First-principles data

monoclinic cobalt metaborate (CoB2O4) (Pc) was studied in r2SCAN+U, where its volume equals 8.5 Å³ per atom. tetragonal CaCoF4 (calcium cobalt fluoride) (I41/a) was studied in r2SCAN+U, where its volume equals 12.5 Å³ per atom. Within r2SCAN+U, cubic K2AgMoF6 (potassium silver molybdenum fluoride) (Fm-3m) is found to have a volume of 17.1 Å³ per atom. Rb2TeSe4 (C2/m) was studied in r2SCAN+rVV10, where its volume equals 31.9 Å³ per atom. Within DFT (PBE), cubic V7Ga intermetallic (Pm-3) is found to have a volume of 13.6 Å³ per atom. cubic MnSc2S4 (manganese scandium sulfide) (Fd-3m) was studied in r2SCAN+rVV10, where its volume equals 21.1 Å³ per atom. Experiment gives MnSc2S4 (Fd-3m) a volume of 21.30 Å³/atom (diffraction). Within r2SCAN+rVV10, monoclinic Bi1 Ca1 I1 O2 (P21/m) is found to have a volume of 22.6 Å³ per atom. Within r2SCAN meta-GGA, mawbyite (PbFe2(AsO4)2(OH)2) is found to have a volume of 11.6 Å³ per atom. In experiments on it, the volume is 11.50 Å³/atom (diffraction). trigonal Li3Y2Ni2Sb3 (lithium yttrium nickel antimonide) (P3m1) was studied in r2SCAN meta-GGA, where its volume equals 19.9 Å³ per atom. Within r2SCAN meta-GGA, rhombohedral Ni4Co3MnO8 (nickel cobalt manganese oxide) (R-3m) is found to have a volume of 9.4 Å³ per atom. triclinic Rb2Os2Mo6O27 (rubidium osmium molybdenum oxide) (P-1) was studied in r2SCAN+U, where its volume equals 18.1 Å³ per atom. Cu2ZnTiS4 (I-4) was studied in r2SCAN meta-GGA, where its volume equals 18.8 Å³ per atom. hexagonal caesium magnesium fluoride (CsMgF3) (P63/mmc) was studied in r2SCAN0, where its volume equals 17.5 Å³ per atom. orthorhombic W2CrReB4 (tungsten chromium rhenium boride) (Pmm2) (non-spin-polarized) was studied in r2SCAN meta-GGA, where its volume equals 9.8 Å³ per atom. Within r2SCAN meta-GGA, tetragonal CeHfO4 (cerium hafnium oxide) (P-4m2) is found to have a volume of 12.2 Å³ per atom. AgScTe2 (I-42d) was studied in HSE06 hybrid DFT, where its volume equals 34.3 Å³ per atom. CrB2 (P-6m2) was studied in DFT (PBE), where its volume equals 8.0 Å³ per atom. In the lab, CrB2 (P6/mmm) shows a volume of 7.82 Å³/atom (diffraction). Within r2SCAN meta-GGA, orthorhombic ZrPtCu intermetallic (Pnma) is found to have a volume of 16.5 Å³ per atom. Within r2SCAN meta-GGA, cubic Th3Bi4 intermetallic (I-43d) is found to have a volume of 32.2 Å³ per atom. cubic lithium tetrathioantimonate (Li3SbS4) (P-43m) was studied in r2SCAN meta-GGA, where its volume equals 28.7 Å³ per atom. orthorhombic Ba2 Cl1 Sb1 (Pnma) was studied in r2SCAN meta-GGA, where its volume equals 40.6 Å³ per atom. Within r2SCAN meta-GGA, cubic Mn3N4 (manganese nitride) (Fd-3m) is found to have a volume of 9.8 Å³ per atom. Sr2CrTcO6 (P4/mmm) was studied in r2SCAN meta-GGA, where its volume equals 11.8 Å³ per atom. Within r2SCAN+U, monoclinic K2MnRuO4 (potassium manganese ruthenium oxide) (P2/m) is found to have a volume of 13.1 Å³ per atom. orthorhombic B2 Eu1 F2 O3 (Pnc2) was studied in r2SCAN+rVV10, where its volume equals 9.5 Å³ per atom. Within r2SCAN+D4, (XeF5)(BF4) (P4/n) is found to have a volume of 13.8 Å³ per atom. cubic Ca3Ir2 intermetallic (P4132) was studied in r2SCAN meta-GGA, where its volume equals 21.7 Å³ per atom. Within r2SCAN+U, monoclinic Fe1 I1 O3 Sr2 (Cm) is found to have a volume of 21.3 Å³ per atom. Within r2SCAN meta-GGA, orthorhombic MnGa intermetallic (Pmma) is found to have a volume of 14.3 Å³ per atom. Within r2SCAN+D4, PNH2Br3 (P-1) is found to have a volume of 20.8 Å³ per atom. monoclinic calcium metavanadate (CaV2O6) (C2/m) was studied in r2SCAN+rVV10, where its volume equals 12.1 Å³ per atom. Within r2SCAN meta-GGA, tetragonal As1 Ba1 Ge2 Pt1 (I4mm) is found to have a volume of 21.9 Å³ per atom.